DFT results

Calculations on Heusler GeMnRh2 [Fm-3m] with revPBE+D3 yield a volume of 13.3 Å³/atom. Calculations on skutterudite As3Ir with hybrid DFT (HSE06) yield a calculated least direct gap of 0.83 eV. With hybrid DFT (HSE06), we obtain for tetragonal PtS a formation energy of -0.62 eV/atom. Measurements on it find a formation enthalpy of -81.6 kJ/mol (cooperite). Calculations on defect chalcopyrite HgGa2S4 [I-4] with r²SCAN+D3 yield a lattice constant a of 5.547 Å and a lattice constant c of 10.188 Å. In the lab, HgGa2S4 (I-4) shows a = 5.5 Å. Calculations on Br2LaS2Sb [P2_1/c] with rev-vdW-DF2 yield a volume of 27.9 Å³/atom. Experiment gives it a volume of 28.48 Å³/atom (diffraction). With MS2, we obtain for C15 HfV2 [Fd-3m] a volume of 16.0 Å³/atom. In experiments on HfV2 (Fd-3m), the volume is 16.80 Å³/atom (diffraction). With DFT (PBE), we obtain for cesium holmium zinc telluride (CsHoZnTe3) [Cmcm] (remark: 4f levels left out) a calculated band gap of 1.40 eV. Experimentally, it has a band gap of 2.12 eV (orthorhombic, approximate). With r²SCAN+D4, we obtain for monoclinic KO8W2Yb (remark: with HSE06's ε∞) a highest phonon at Γ with LO-TO splitting of 951 cm⁻¹.